crystal & symmetry & method & ΔEf [eV/atom] & expt. \\
\hline
β-Na2ThF6 & - & r²SCAN+rVV10 & -3.87 & - \\
MgSiF6 & No. 225 & PBE0 & -3.50 & - \\
CaCo3B2 & No. 191 & r2SCAN meta-GGA & -0.21 & - \\
Ba2IrNbO6 & No. 225 & r2SCAN meta-GGA & -2.62 & - \\
Ag2CO3 & No. 11 & r2SCAN meta-GGA & -0.85 & formation enthalpy = -505.8 kJ/mol (powder, 298 K, standard thermochemical value) \\
KCuTi2Se4 & No. 166 & r²SCAN+rVV10 & -1.14 & - \\
Mn2BC & No. 63 & r2SCAN meta-GGA & -0.17 & - \\
GaI & No. 63 & rev-vdW-DF2 & -0.40 & - \\
BaMn2Bi2 & I4/mmm & r²SCAN+rVV10 & -0.54 & - \\
NdCuS2 & No. 14 & r2SCAN meta-GGA & -1.61 & - \\
K2MgH4 & I4/mmm & r2SCAN meta-GGA & -0.35 & - \\
Ba2NbO3(BO3) & No. 160 & r2SCAN meta-GGA & -2.99 & - \\